Simulation summary

Formula; Symmetry; lab value; Method; Volume [Å³/atom]
cubic ordered Si₀.₃₇₅Ge₀.₆₂₅; P4̄3m, no. 215; -; PBEsol; 21.6
zinc blende CuCl; -; volume 19.90 Å³/atom (diffraction); PBEsol; 18.6
trigonal CoAl₂; P3̄m1, no. 164; -; BLYP; 14.4
cubic TiNbRu₂; Fm3̄m, no. 225; -; PBEsol; 14.8